DFT results

PBEsol gives In$_{2}$Al$_{5}$As$_{7}$ (space group I-4m2, tetragonal) ((110) in-plane biaxial strain of -3%) a lattice constant a of 4.101 Å, a c-axis lattice parameter of 39.30 Å, a density of 4.474 g/cc, an average nearest-neighbour interatomic distance of 2.465 Å, a shortest As–neighbor distance in the first coordination shell of 2.440 Å and a longest As bond length in the first coordination shell of 2.582 Å.

PBE+D3(BJ) predicts that TaW$_{3}$S$_{2}$Se$_{6}$ (space group Pm, monoclinic) has a lattice constant a of 5.688 Å, a lattice parameter b of 3.281 Å, a c-axis lattice parameter of 12.51 Å, a density of 9.033 g/cc, an average nearest-neighbour interatomic distance of 2.502 Å and an interaxial angle β in the conventional cell of 90.01 deg.

LDA gives Ag$_{3}$Cu$_{3}$Sn$_{2}$ (space group Pm, monoclinic) (under uniaxial strain of +1.5% in the [010] direction) a lattice constant a of 4.896 Å, a lattice parameter b of 4.534 Å, a c-axis lattice parameter of 5.628 Å, a density of 9.994 g/cc, an average nearest-neighbour interatomic distance of 2.708 Å and a shortest Sn–neighbor distance in the first coordination shell of 2.698 Å.

PBEsol predicts that 8H-ZnS (space group P63mc) has a lattice constant a of 3.788 Å, a c-axis lattice parameter of 24.77 Å, a density of 4.205 g/cc, an average nearest-neighbour interatomic distance of 2.320 Å, a shortest S–neighbor distance in the first coordination shell of 2.319 Å and a longest S bond length in the first coordination shell of 2.325 Å. Measurements on it find a = 3.82, c = 24.96 Å (8H). Measurements on ZnS (phase not stated) find a density of 4 g/cm³ (powder, typical pigment grade).

PBE+D3(BJ) predicts that gallium(II) sulfide (space group P-6m2, hexagonal) ((0001) in-plane biaxial strain of +1.5%) has a lattice constant a of 3.642 Å, a c-axis lattice parameter of 15.20 Å, a density of 3.872 g/cc, an average nearest-neighbour interatomic distance of 2.356 Å, a shortest Ga–neighbor distance in the first coordination shell of 2.356 Å and a longest Ga bond length in the first coordination shell of 2.449 Å. Measurements on unstrained GaS (P63/mmc) find a density of 3.86 g/cm³ (298 K).

r²SCAN+D3(BJ) predicts that ordered In$_{0.5}$Ga$_{0.5}$Se$_{0.75}$Te$_{0.25}$ (space group P3m1, trigonal) has a lattice constant a of 3.967 Å, a c-axis lattice parameter of 16.76 Å, a density of 5.335 g/cc, an average nearest-neighbour interatomic distance of 2.598 Å, a shortest Se–neighbor distance in the first coordination shell of 2.530 Å and a longest Se bond length in the first coordination shell of 2.631 Å.

PBE predicts that cementite (iron carbide) (space group Pnma, orthorhombic) (under uniaxial strain of +2% in the [001] direction) has a lattice constant a of 5.027 Å, a lattice parameter b of 6.698 Å, a c-axis lattice parameter of 4.592 Å, a density of 7.714 g/cc, an average nearest-neighbour interatomic distance of 1.996 Å and a shortest C–neighbor distance in the first coordination shell of 1.979 Å. When Fe3C (Pnma) is measured, a = 5.084, b = 6.757, c = 4.518 Å (320 K, diffraction, on the paper's own axes). When unstrained Fe3C (cementite, Pnma) is measured, the density is 7.694 g/cm³.

PBEsol predicts that GeTeO$_{4}$ (space group Cmmm, orthorhombic) (15 GPa) has a lattice constant a of 6.618 Å, a lattice parameter b of 6.613 Å, a c-axis lattice parameter of 3.038 Å, a density of 6.599 g/cc, an average nearest-neighbour interatomic distance of 1.919 Å and a longest Ge bond length in the first coordination shell of 1.930 Å.

PBE gives Ru$_{2}$Co$_{2}$CuAl$_{3}$ (space group P2/m, monoclinic) ((001) in-plane biaxial strain of -1.5%) a lattice constant a of 5.734 Å, a lattice parameter b of 2.909 Å, a c-axis lattice parameter of 6.580 Å, a density of 7.778 g/cc, an average nearest-neighbour interatomic distance of 2.503 Å and a shortest Co–neighbor distance in the first coordination shell of 2.485 Å.

PBE gives ZrTiSi4 (space group Amm2) a lattice constant a of 3.626 Å, a lattice parameter b of 3.624 Å, a c-axis lattice parameter of 14.24 Å, a density of 4.463 g/cc, an average nearest-neighbour interatomic distance of 2.544 Å and a shortest Ti–neighbor distance in the first coordination shell of 2.621 Å.

PBE gives Fe$_{2}$Ni$_{5}$ (space group Immm, orthorhombic) a lattice constant a of 2.503 Å, a lattice parameter b of 3.554 Å, a c-axis lattice parameter of 17.54 Å, a density of 8.621 g/cc and an average nearest-neighbour interatomic distance of 2.491 Å.

PBE gives TiCo$_{2}$Pd (space group P4mm, tetragonal) a lattice constant a of 2.764 Å, a c-axis lattice parameter of 6.980 Å, a density of 8.475 g/cc and an average nearest-neighbour interatomic distance of 2.534 Å.

PBE predicts that Sr$_{2}$TiNbO$_{6}$ (space group P4/mmm, tetragonal) ((001) in-plane biaxial strain of -3%) has a lattice constant a of 3.886 Å, a c-axis lattice parameter of 8.155 Å, a density of 5.555 g/cc, an average nearest-neighbour interatomic distance of 2.116 Å, a shortest Ti–neighbor distance in the first coordination shell of 1.943 Å and a longest Ti bond length in the first coordination shell of 2.029 Å.

PBE predicts that ordered W$_{0.5}$Mo$_{0.5}$N (space group C2/m, monoclinic) (under uniaxial strain of -0.5% in the [010] direction) has a lattice constant a of 12.52 Å, a lattice parameter b of 2.840 Å, a c-axis lattice parameter of 7.590 Å, a density of 12.64 g/cc, an average nearest-neighbour interatomic distance of 2.171 Å and a shortest W–neighbor distance in the first coordination shell of 2.156 Å.

PBE predicts that YLuAl2O6 (space group P-3m1) has a lattice constant a of 3.419 Å, a c-axis lattice parameter of 11.48 Å, a density of 5.909 g/cc and an average nearest-neighbour interatomic distance of 1.939 Å.

PBEsol predicts that barium sulfide (space group P6$_{3}$/mmc, hexagonal) (under uniaxial strain of +1.6% in the [1-100] direction) has a lattice constant a of 4.421 Å, a c-axis lattice parameter of 7.664 Å, a density of 4.387 g/cc, an average nearest-neighbour interatomic distance of 3.177 Å, a shortest S–neighbor distance in the first coordination shell of 3.177 Å and a longest S bond length in the first coordination shell of 3.186 Å. Measurements on unstrained BaS (cubic, Fm-3m) find a density of 4.25 g/cm³ (298 K).

PBE gives Ga2NP (space group P3m1) a lattice constant a of 3.555 Å, a c-axis lattice parameter of 5.899 Å, a density of 4.744 g/cc and an average nearest-neighbour interatomic distance of 2.090 Å.

PBE gives Nb$_{4}$Mn$_{5}$Fe$_{3}$ (space group Amm2, orthorhombic) a lattice constant a of 7.863 Å, a lattice parameter b of 4.807 Å and a c-axis lattice parameter of 8.378 Å.

r2SCAN gives Ru$_{5}$Pt$_{3}$ (space group P-6m2, hexagonal) ((0001) in-plane biaxial strain of +0.8%) a lattice constant a of 2.748 Å, a c-axis lattice parameter of 17.62 Å, a density of 15.72 g/cc, an average nearest-neighbour interatomic distance of 2.658 Å, a shortest Pt–neighbor distance in the first coordination shell of 2.739 Å and a longest Pt bond length in the first coordination shell of 2.868 Å.

PBEsol gives Fe3Co2Ni7 (space group Amm2) (+2% uniaxial strain along [001]) a lattice constant a of 3.417 Å, a lattice parameter b of 14.84 Å, a c-axis lattice parameter of 5.046 Å, a density of 9.038 g/cc, an average nearest-neighbour interatomic distance of 2.444 Å and a shortest Fe–neighbor distance in the first coordination shell of 2.436 Å.

r²SCAN+rVV10 gives Re2O4Cl5 (space group P1) a lattice constant a of 5.539 Å, a lattice parameter b of 5.926 Å, a c-axis lattice parameter of 7.726 Å, a density of 4.348 g/cc, an average nearest-neighbour interatomic distance of 1.960 Å and a shortest Cl–neighbor distance in the first coordination shell of 2.195 Å. Experiment gives Re2O4Cl5 (P1) a = 5.78, b = 6.02 Å (crystal structure determination, on the paper's own axes).

PBEsol gives HgPb$_{2}$Sn (space group Cm, monoclinic) (3 GPa) a lattice constant a of 5.965 Å, a lattice parameter b of 3.335 Å, a c-axis lattice parameter of 10.60 Å, a density of 11.69 g/cc, an average nearest-neighbour interatomic distance of 3.134 Å and a shortest Pb–neighbor distance in the first coordination shell of 3.143 Å.

PBE+U predicts that NaCu$_{3}$Cr$_{2}$F$_{12}$ (space group Cmmm, orthorhombic) has a lattice constant a of 6.711 Å, a lattice parameter b of 7.243 Å and a c-axis lattice parameter of 9.504 Å.

r2SCAN gives Hf8C3N3 (space group C2/m) a lattice constant a of 10.26 Å, a lattice parameter b of 4.560 Å, a c-axis lattice parameter of 9.102 Å, a density of 13.10 g/cc, an average nearest-neighbour interatomic distance of 2.234 Å and an interaxial angle β in the conventional cell of 116.3 deg.